Calculations on Y2S2Se in Immm with HSE06 yield a lattice constant a of 4.025 Å, a lattice constant b of 5.363 Å, a lattice constant c of 12.75 Å, a density of 3.873 g/cm³ and a mean distance to the nearest neighbour of 2.744 Å.

With PBEsol, we obtain for SrMgSn2Se4 (strontium magnesium tin selenide) in Cmmm (+3% biaxial strain in the (100) plane) a volume of 26.6 Å³/atom.

With r²SCAN, we obtain for Au3InBi intermetallic in P3m1 (+1% biaxial strain in the (0001) plane) a strain normal to the (0001) plane of -1.168 %.

Calculations on AgCuSnTe3 (silver copper tin telluride) in P21/m (+1.6% uniaxial strain along [100]) with SevenNet-l3i5 (machine-learned potential) yield a volume of 27.3 Å³/atom.

Calculations on MnGe (manganese germanide) in P6/mmm (spins alternating (0001) planes) with r2SCAN+rVV10 yield a net moment of 0.00 μB/atom. Experimentally, MnGe (B20, P213) has a saturation moment per atom of 0.95 μB (in a saturating field, 5 K, approximate; field-induced technical saturation above about 13 T, helimagnet, magnetization curves).

With r2SCAN+rVV10, we obtain for Na2O (sodium oxide) in P63/mmc (remark: doubtful: it includes the strain energy of another functional's geometry) an energy of formation of -1.23 eV/atom. As measured, Na2O (anti-fluorite, Fm-3m) has a formation enthalpy of -99.4 kcal/mol, or -1.44 eV/atom (298 K).

Calculations on Re3Pt5 intermetallic in Cmmm with r²SCAN yield a density of 21.33 g/cm³, a mean distance to the nearest neighbour of 2.715 Å, a lattice constant a of 7.749 Å, a lattice constant b of 8.019 Å, a lattice constant c of 3.844 Å and a mean distance from the Re site to its 12 nearest neighbours of 2.756 Å.

Calculations on CaCu3Si2 in C2/m with BEEF-vdW (remark: doubtful: it includes the strain energy of another functional's geometry) yield an energy relative to the P6/mmm structure of -79.44 meV/atom.

With r²SCAN, we obtain for PbZnTe2 (lead zinc telluride) in P3m1 a mean electron mass of 0.52 m_e.

Calculations on InAlPSb in P21/m (-1% biaxial strain in the (001) plane) with HSE12s yield a computed band gap of 0.00 eV.

Calculations on orthorhombic WSnO4 (+4.5% shear strain between [001] and [100]) with PET-OMAD-S+D3(BJ) (machine-learned potential) yield an energy relative to the unstrained cell of 4.181 meV/atom and a shear stress of 2.218 GPa.

With PBEsol, we obtain for LiPrS2 in R-3m an energy of formation of -1.79 eV/atom.

Calculations on Ba2AuP (barium gold phosphide) in R3m with PBEsol yield an elastic constant C33 of 46.10 GPa, an elastic constant C44 of 16.91 GPa, a Poisson's ratio (Hill average) of 0.296, a longitudinal speed of sound in a polycrystal of 2.811 km/s, a transverse speed of sound in a polycrystal of 1.514 km/s and an elastic Debye temperature of 154.2 K.

With SCAN0, we obtain for C6H9N3Se2 in P21 a computed band gap of 2.95 eV.

With r²SCAN, we obtain for ScTaCo4Ga2 intermetallic in P-6m2 a density of 8.934 g/cm³, a mean distance to the nearest neighbour of 2.461 Å, a lattice constant a of 4.089 Å, a lattice constant c of 7.717 Å and a mean distance from the Co site to its 11 nearest neighbours of 2.615 Å.

Calculations on RuNi3Ge2Si2 in Amm2 (+2% uniaxial strain along [010], other dimensions held) with r²SCAN yield a mean distance to the nearest neighbour of 2.377 Å, a shortest distance from Ge to its first shell of neighbours of 2.381 Å and a longest distance from Ge to its first shell of neighbours of 2.810 Å.

With PET-OMat-S (machine-learned potential), we obtain for Zr2PbP (zirconium lead phosphide) in P63/mmc a lowest optical phonon at the zone centre (negative if imaginary) of 47.25 cm⁻¹.

Calculations on YIn5AlN7 (yttrium indium aluminum nitride) in R3m (-1% biaxial strain in the (0001) plane) with evGW0@r2SCAN yield a computed band gap of 1.41 eV.

Calculations on GaS (gallium sulfide) in R-3m with MN12-SX yield a computed smallest direct gap of 2.640 eV. In the lab, GaS (3-layer polytype, R-3m) shows a band gap of 2.55 eV (film, room-temperature photoluminescence).

Calculations on Lu2AsTe in P63/mmc with PBEsol yield a volume of 24.2 Å³/atom.

Calculations on CdHgZn2S4 in P1 with PET-OMat-S (machine-learned potential) yield a bulk modulus of 59 GPa.

With r2SCAN+D3(BJ), we obtain for H5AsCl2 in Imm2 a lowest optical phonon at the zone centre (negative if imaginary) of 28.08 cm⁻¹.

With GFN1-xTB (tight binding), we obtain for Ga4NAs3 in Cm (at 2.5 GPa) a volume of 20.1 Å³/atom.

With PBEsol, we obtain for tetragonal CsO2 in I4/mmm (+2.4% biaxial strain in the (001) plane) a lowest optical phonon at the zone centre (negative if imaginary) of 106.3 cm⁻¹.